Computed values

Crystal & Symmetry & Case & Method & Remark & Result & expt. \\
\hline
MgHfSi2O7 & C2 & - & PBE & - & formation energy -3.02 eV atom⁻¹ & - \\
rutile TiO2 & P42/mnm & - & PBEsol & doubtful & electron effective mass m* 0.86 m_0 & TiO2 (anatase, I41/amd): electron mass = 1 m_e (approximate) \\
Mo-Ru compound MoRu2 & Fd-3m & - & rev-vdW-DF2 & - & average DOS within approximately ±0.2 eV of the Fermi level 1.392 states/eV per atom & - \\
ordered Hf0.75Zr0.25S2 & Amm2 & - & SCAN & - & hole conductivity effective mass (directional harmonic mean) 0.396 m_0 & - \\
strontium tungstate & I4_1/amd & constrained to the CaWO4 lattice & PBE & - & nearest-neighbor distance averaged over all atoms 1.880 Å; mean Sr-site bond distance (CN = 8) 2.528 Å & - \\
WVS2Te2 & - & sheet, -1.5% biaxial strain in its plane & PBE & - & computed bandgap 0.00 eV & - \\
Al2AsSb & P3m1 & - & r2SCAN & - & average volume per atom 26.1 Å^3/atom & - \\
vanadium tantalum niobium oxide (V2TaNbO8) & Pm & AFM, alternating (010) planes & LDA & - & magnetic moment per atom 0.01 μ_B/atom & - \\
Cd2AsBr & R3m & under an applied pressure of 2 GPa & PBE & - & ρ 5.191 g/cm³; nearest-neighbor distance averaged over all atoms 2.632 Å; mean Br-site bond distance (CN = 4) 2.939 Å & - \\
calcium titanium manganese oxide (Ca2Ti2MnO8) & C2/m & - & PBEsol & - & magnetic moment per atom 0.23 μ_B/atom & - \\
PtSe2 & - & sheet, +4% uniaxial strain in its plane, at right angles to a shortest lattice vector & PET-OMAD-S+D3(BJ) (machine-learned potential) & - & strain energy Es 9.822 meV atom⁻¹; uniaxial stress as force per unit width (positive for tension) 2.102 N/m & - \\
nickel zinc silicide (Ni2Zn3Si) & Fd-3m & - & PBE & - & average volume per atom 12.8 Å^3/atom & - \\
NaCl-type cadmium sulfide & - & - & GW (G₀W₀@PBE) & - & computed bandgap 0.98 eV & CdS (hexagonal (greenockite)): band gap = 2.42 eV (direct) \\
scandium indium aluminum nitride (Sc3InAl2N6) & Cm & - & r2SCAN & - & average volume per atom 13.2 Å^3/atom & - \\
Au-Cu-Sn-Bi compound AuCuSnBi & P2/m & -1.6% axial strain in the [010] direction & PBE & - & largest Au–ligand distance in the first coordination shell 2.961 Å & - \\
TiSiC2 & P3m1 & -1% axial strain in the [0001] direction & PBEsol & doubtful & orientationally averaged electronic relative permittivity εr,∞ 13.89 & - \\
B2 LaMg & - & - & r2SCAN & - & ρ 4.323 g/cm³; nearest-neighbor distance averaged over all atoms 3.440 Å; length of lattice vector a 3.973 Å; mean Mg-site bond distance (CN = 8) 3.440 Å & a = 3.98 Å (B2) \\
Sr5Ni2Cr3O14 & C2/m & - & r2SCAN & - & maximum local spin moment 1.910 μB & - \\
LaCoAl4 & Pmma & -0.8% uniaxial strain along [001] & PBEsol & - & average DOS within approximately ±0.4 eV of the Fermi level 0.302 states/eV per atom; strain energy Es 0.522 meV atom⁻¹; σ (uniaxial, tension positive) -1.190 GPa & - \\
TaWS2Se2 & - & ultrathin sheet & PBEsol & - & average DOS within approximately ±0.2 eV of the Fermi level 0.481 states/eV per atom & - \\
ordered In0.875Al0.125N & Pm & +1% (001) biaxial strain & PBE & - & average volume per atom 15.5 Å^3/atom & - \\
rutile tin dioxide & P4_2/mnm & TiO2 (rutile) type input geometry & r2SCAN & - & average volume per atom 12.1 Å^3/atom & volume = 11.92 Å³/atom (diffraction) \\
vanadium manganese gallium nitride (V3Mn3Ga2N2) & P-4m2 & - & PBE & - & length of lattice vector a 3.877 Å; lattice constant c 7.726 Å; ρ 6.935 g/cm³; nearest-neighbor distance averaged over all atoms 2.083 Å; shortest bond length from Ga to its first coordination sphere 2.670 Å; largest Ga–ligand distance in the first coordination shell 2.805 Å & - \\
Ag4In7Sn & P-43m & - & PW91 & - & average volume per atom 25.4 Å^3/atom & - \\
W2Mo & P-3m1 & -1.5% biaxial strain in the (0001) plane & revPBE & - & computed bandgap 0.00 eV & - \\
Pt4SiPb3 & Pm & - & PET-MAD-S 1.6 (machine-learned potential) & doubtful: it relaxed to a cell whose proportions differ from the given one's by over 8% & softest optical mode frequency at q = 0 (negative if unstable) 30.99 1/cm & - \\
FeCoPtNi & Pmmm & +1% biaxial strain in the (001) plane & PET-OMat-S (machine-learned potential) & - & strain energy Es 2.060 meV atom⁻¹; mean in-plane stress σ∥ (positive = tensile) 2.602 GPa & - \\
rhenium iridium copper nitride (ReIrCu2N6) & R-3 & under an applied pressure of 8 GPa & PBEsol & - & average DOS within approximately ±0.2 eV of the Fermi level 0.572 states/eV per atom & - \\
niobium sulfide (Nb2S5) & I4/mmm & - & AM05 & - & formation energy -0.55 eV atom⁻¹ & - \\
C3Si & P6_3mc & - & GW (G₀W₀@PBE) & - & computed minimum direct energy gap 4.508 eV & - \\
Bi2Te3 & - & sheet & LAK & - & electron affinity (EA) 4.39 eV & - \\
Hf2CrN3 & P-3m1 & - & SevenNet-l3i5 (machine-learned potential) & - & shear modulus (VRH average) 109.0 GPa; isotropic Young's modulus in the Voigt–Reuss–Hill (VRH) scheme 292.4 GPa; stiffness matrix element C11 488.4 GPa; stiffness matrix element C12 285.9 GPa; stiffness matrix element C13 220.3 GPa; stiffness matrix element C33 384.0 GPa & - \\